compound, symmetry, system, measured, method, remark, result
RuO2, Pa-3, -, C44 = 144 GPa (Brillouin scattering), DFT (LDA), -, density of states within about 0.4 eV of the Fermi level 0.464 states/eV per atom; shear modulus (Hill average) 171.9 GPa; Young's modulus (Hill average) 441.0 GPa; elastic constant C11 539.4 GPa; elastic constant C12 238.3 GPa; elastic constant C44 187.8 GPa
trigonal TaWSe₄, "P3̄m1, no. 164", -0.5% biaxial strain in the (0001) plane, -, r2SCAN+rVV10, -, density of states within about 0.4 eV of the Fermi level 0.337 states/eV per atom
monoclinic ordered Ta₀.₅Nb₂.₅Mo₃Al₂, "C2, no. 5", +1.2% biaxial strain in the (001) plane, -, vdW-DF, doubtful, density of states within about 0.4 eV of the Fermi level 0.869 states/eV per atom
Hf3VO8, Pmmm, -, -, vdW-DF-cx, doubtful, density of states within about 0.4 eV of the Fermi level 0.213 states/eV per atom; spin polarisation near the Fermi level 99.80 %
orthorhombic Co₂FeAl, "Cmmm, no. 65", -, "CoFe0.5Al0.5 (Pm-3m): ordered moment = 2.68 μB (film, 10 nm, for Fe, 300 K, XMCD sum rules)", DFT-PBE, -, density of states within about 0.4 eV of the Fermi level 0.508 states/eV per atom; spin polarisation near the Fermi level -3.16 %; largest spin moment on one atom 2.689 μB
TaSi5Ge6, P-4m2, at 2 GPa, -, r2SCAN+rVV10, -, density of states within about 0.4 eV of the Fermi level 0.284 states/eV per atom
trigonal ordered Sn₁.₅Ge₀.₅C, "P3m1, no. 156", -, -, DFT (LDA), -, density of states within about 0.4 eV of the Fermi level 0.204 states/eV per atom
trigonal AgPd₆AuSn₄, "P3̄m1, no. 164", at 3 GPa, -, DFT (LDA), doubtful, density of states within about 0.4 eV of the Fermi level 0.371 states/eV per atom
Ir3Ge7-type Mo₃Sb₇, -, at 3 GPa, -, DFT (r2SCAN), doubtful, density of states within about 0.4 eV of the Fermi level 0.687 states/eV per atom
Au2CuSn3, C2/m, +1% uniaxial strain along [010], -, DFT-PBE, -, "density of states within about 0.4 eV of the Fermi level 0.370 states/eV per atom; uniaxial stress, positive in tension 0.247 GPa"
PbSiGe2, P-4m2, P222 order, -, DFT (r2SCAN), doubtful, density of states within about 0.4 eV of the Fermi level 0.099 states/eV per atom
HfZr5C3N3, Cm, -, -, WC, -, density of states within about 0.4 eV of the Fermi level 0.239 states/eV per atom
orthorhombic Hf₂NbN₃, "Cmcm, no. 63", -, -, DFT (LDA), -, density of states within about 0.4 eV of the Fermi level 0.370 states/eV per atom
HfTi5N6, P-6m2, -, -, DFT-PBE, -, density of states within about 0.4 eV of the Fermi level 0.374 states/eV per atom
trigonal ordered CrW₀.₅Mo₀.₅N₂, "P3m1, no. 156", +2.4% biaxial strain in the (0001) plane, -, DFT-PBE, -, "density of states within about 0.4 eV of the Fermi level 0.652 states/eV per atom; energy relative to the unstrained cell 20.93 meV/atom; mean in-plane stress, positive in tension 15.06 GPa"
Mo₆AgS₈ Chevrel phase, -, -0.75% uniaxial strain along [1-100], -, DFT-PBE, doubtful, density of states within about 0.4 eV of the Fermi level 0.532 states/eV per atom